I substituting for S (site 1 of 3) in a sheet of TaSn2S3Se3 (1 in 9) was studied in GGA-PBEsol (remark: doubtful: it includes the strain energy of another functional's geometry), where its ΔE_sub equals -0.06 eV. Within MACE-MPA-0 (machine-learned potential), Cl2ScY in P2/m (remark: doubtful: it includes the strain energy of another functional's geometry) is found to have a ΔH_f of -1.52 eV/atom. CaLiN(010) surface in Pnma (thickness t = 3.6 Å) was studied in r²SCAN, where its IP equals 2.41 eV. Within optB86b-vdW, the (0001) surface of Y2O3 in R-3c (10.1 Å film) is found to have an IP of 3.71 eV. bcc tantalum(110) surface (thickness t = 7.0 Å) was studied in RPBE (remark: doubtful: it includes the strain energy of another functional's geometry), where its γ_surf equals 2.29 J m⁻². In experiments on Ta (Im-3m), the mean surface energy is 2.5 J/m² (solid-vapor, at the melting point). AuCuSn8 in C222 was studied in GGA-PBE, where its ΔH_f equals -0.03 eV/atom. Within r²SCAN, ceria in I41/amd is found to have a V/N of 18.0 A^3/atom. In the lab, CeO2 (Fm-3m) shows a volume of 13.18 Å³/atom (298 K, diffraction). Within LDA, Br at the S position (next to 2 Mo and 1 W) in MoNbS8W2 in Pmm2 (sublattice concentration 1/32) (remark: doubtful: it includes the strain energy of another functional's geometry) is found to have a ΔE_sub of 0.41 eV. Within GGA-PBEsol, N4Ta3W(100) surface in Imm2 (thickness t = 5.8 Å) is found to have a work function φ of 4.48 eV. AlAs2Bi2Ga2In in Pm was studied in PET-MAD-S 1.6 (machine-learned potential), where its bulk modulus equals 50 GPa. Within PBE+D2, a 2D slab of Sb2SnTe4 in R-3m (2-layer stack) is found to have an IP of 4.65 eV. Within HSE06@PBE, a 2D slab of ε-indium monoselenide (number of layers: 1) is found to have an IP of 6.45 eV. Within r²SCAN, CdHgTe2(11-20) surface in P3m1 (thickness t = 11.5 Å) is found to have a conduction band minimum below the vacuum level of 4.15 eV. Pd at the Ni position (next to 2 Ge, 4 Ni and 4 Si) in GeNi3PtSi3 in Pm (with 16.7% palladium) was studied in GGA-PBEsol, where its unit-cell edge length a equals 5.323 angstrom, its b-axis lattice constant equals 3.455 angstrom, its lattice constant c equals 5.793 angstrom, its mean distance between the dopant and its 10 nearest neighbours equals 2.580 angstrom and its relative variation of the volume per atom equals 2.887 %. Within WC, CSi3 in P3m1 (remark: doubtful: it includes the strain energy of another functional's geometry) is found to have a ΔH_f of 0.29 eV/atom. Within GGA-PBE, MnO4Ru in Cmmm (remark: doubtful) is found to have a V/N of 10.1 A^3/atom. AlAs3Ga2 in P3m1 was studied in HSE06@PBE, where its calculated band gap equals 1.18 eV. Within r²SCAN, a 2D slab of Se4SnZr is found to have a work function φ of 6.20 eV. Within GGA-PBE, HfSSe in C2/m (remark: doubtful: it includes the strain energy of another functional's geometry) is found to have a ΔH_f of -1.51 eV/atom. B31 nickel monosilicide(100) surface (thickness t = 10.2 Å) was studied in GGA-PBE, where its work function φ equals 4.75 eV. Measurements on NiSi (Pnma) find a work function of 4.82 eV. Within GGA-PBE, C2Si2SnTa(11-20) surface in P3m1 (thickness t = 7.8 Å) is found to have a γ_surf of 1.48 J m⁻². AlBNSb in R3m was studied in GGA-PBEsol, where its V/N equals 14.4 A^3/atom. A 2D slab of Ge4SSeTe2 in Pm (2-layer stack) was studied in HSE06@PBE (remark: doubtful), where its IP equals 4.77 eV. Within GGA-PBEsol, a neutral Mg vacancy in rutile magnesium fluoride in P42/mnm (-2.4% biaxial strain in the (001) plane, 24-atom supercell) is found to have a calculated largest eigenvalue gap in the neighborhood of the Fermi level of 7.190 eV and a calculated HOMO-LUMO energy gap ΔE_HL of 0.000 eV. As measured, undoped MgF2 (P42/mnm) has a band gap of 12.4 eV (reflectance).